First-principles data

| compound | symmetry | system | functional | average volume per atom [Å^3/atom] | lab value |
|---|---|---|---|---|---|
| Zr2GeTiO8 | I-4 | - | rigid-ion Morse (force field) | 11 | - |
| MgScPt | Cmcm | - | hybrid DFT (HSE06) | 19 | - |
| chalcopyrite AgGaSe2 | - | uniaxial strain ∥ [110]: +1.6% | DFT (PBEsol) | 24 | unstrained AgGaSe2 (I-42d): volume = 24.42 Å³/atom (diffraction) |
| La6CuAuGa4 | I4/mmm | - | SOGGA | 25 | - |
| PNO | Cc | under biaxial strain of -1.5% in the (001) plane | vdW-DF-C09 | 12 | - |
| Cs2KLa3Te3Se3 | P1 | - | PET-MAD-S 1.6 (machine-learned potential) | 38 | - |
| MnPdNi2 | P4/mmm | - | HISS | 14 | - |
| Sc2Ti2O7 | C2/m | - | DFT (r2SCAN) | 13 | - |
| Cu2SnS2Se | Imm2 | - | DFT (PBEsol) | 21 | - |
| BeHg2Zn2S5 | R3m | - | PET-MAD-S 1.6 (machine-learned potential) | 21 | - |
| Zr6PtAg | Pm-3 | - | HISS | 21 | - |
| NbSn2PtSe8 | P2/m | - | HSE06+D3(BJ) | 23 | - |
| BI3 | P63/m | pressurized to 8 GPa | PET-OMat-S+D3(BJ) (machine-learned potential) | 26 | BI3 (P63/m) at ambient pressure: volume = 38.96 Å³/atom (diffraction) |
| MgHfP2 | R-3m | - | r2SCAN+SOC | 19 | - |
| CsKCu2Cd2S4 | Cmm2 | - | DFT-LDA | 23 | - |
| YAgTe2 | P2/m | - | PET-OMat-S+D3(BJ) (machine-learned potential) | 30 | - |
| CaPbO2S | P4mm | - | rMS-RPBEl | 20 | - |
| La7In | Fm-3m | uniaxial strain ∥ [110]: +4.5% | HISS | 37 | - |
| Mg3CdS4 | P-4m2 | - | r2SCAN+D3(BJ)-ATM | 23 | - |
| Zr2S2SeTe | P3m1 | under biaxial strain of +0.5% in the (0001) plane | rVV10 | 26 | - |
| 27R-SiC | R3m | +3% uniaxial strain along [1-100] | DFT (PBEsol) | 11 | unstrained SiC (27-layer polytype, R3m): volume = 10.34 Å³/atom (diffraction) |
| YbIn2Sb2 | P-3m1 | - | DFT (PBEsol) | 30 | - |
| Ag2Ga2SeTe3 | C2 | - | PET-OMAD-S (machine-learned potential) | 28 | - |
| ordered PbSe0.2Te0.8 | C2/m | - | GAM | 37 | - |
| CaNi4SiP2 | P4/mmm | - | DFT (PBEsol) | 13 | - |
| ZrFePt2 | C2/m | - | DFT (PBEsol) | 15 | - |
| VNb3C2N2 | P4/mmm | - | hybrid DFT (HSE06) | 10 | - |
| ordered Hf1.5Zr0.5Rh | P4mm | - | hybrid DFT (HSE06) | 19 | - |
| CaAs2S4 | R-3m | - | HSE06+D3(BJ) | 20 | - |
| ordered Si0.5Ge0.5 | C2/c | - | DFT (PBEsol) | 21 | - |
| GeH2 | P43212 | - | r2SCAN+rVV10 | 12 | - |
| Ni2Si3 | P63/mmc | - | DFT (PBEsol) | 13 | - |